Calculated properties

* Sn3Ge2S2Se8 [P-3m1]: optB86b-vdW DOS within ~0.4 eV of EF 0.283 states/eV per atom
* rhombohedral Ba6AgN [R-3, no. 148], C_{i}^× defect, 32-atom cell, from the pure elements: r²SCAN formation enthalpy -0.3 eV
* MnP-type IrSi [Pnma]: SevenNet-l3i5 (machine-learned potential) cell volume per atom 14 Å^3/atom; vs experimental value: volume 13.99 Å³/atom (diffraction)
* monoclinic AgTeSe4 [P2/c, no. 13]: PET-OMat-S (machine-learned potential) heat of formation 0.1 eV/atom
* rhombohedral SrLa2RuO6 [R-3, no. 148], Li_{i}^× defect, 30-atom cell: r²SCAN+D3(BJ) total spin moment per cell 5 Bohr magnetons, maximum local spin moment 1.318 Bohr magnetons
* Se [P212121], neutral Li interstitial, 32-atom cell: GGA-PBEsol total spin moment per cell 1 Bohr magnetons, maximum local spin moment 0.351 Bohr magnetons
* D03-ordered triiron aluminide, Pt_{Al} defect, 1 in 8: LDA DOS within ~0.4 eV of EF 1.139 states/eV per atom, spin polarization near the Fermi level -11.02 %, total spin moment per cell 46.44 Bohr magnetons, maximum local spin moment 2.288 Bohr magnetons
* La2PdIn2 [C2/m], (010) surface, 6.0 Å film: HSE06 (remark: doubtful: it includes the strain energy of another functional's geometry) specific surface energy 0.9 J m-2